RuPtGeSi [Pmc21] by DFT-PBEsol => K_0 198 GPa
GeCu2O4 [C2/c], +2.4% uniaxial strain along [100] by DFT (LDA) => magnetic moment per atom 0.00 μB/atom
RhRuZrSc [F-43m] by DFT-r2SCAN => electron-phonon resistivity at 300 K 10.5 uOhm cm
ordered K2Si0.5Ge0.5P2 [I222] by DFT-HSE06 => calculated E_g 1.86 eV
GaFe2Ti3 [P4/mmm] by vdW-DF-cx => average volume per atom 13.4 Å³/atom
GaAs [P42/mnm], biaxially strained by +2.4% in the (001) plane by DFT-PBEsol (remark: without LO-TO splitting) => highest Γ-point phonon frequency 272 cm⁻¹ [expt.: unstrained GaAs (F-43m): highest zone-centre phonon 267.5 cm⁻¹ (zone-centre TO phonon)]
ordered MgMnSi0.75Ge0.25 [I4mm], uniaxial [110] strain of +0.5% by r2SCAN+rVV10 (remark: not the ground state) => average volume per atom 15.8 Å³/atom
ordered Hg0.8Zn0.2S [I-4m2] by r2SCAN+rVV10 => average volume per atom 24.2 Å³/atom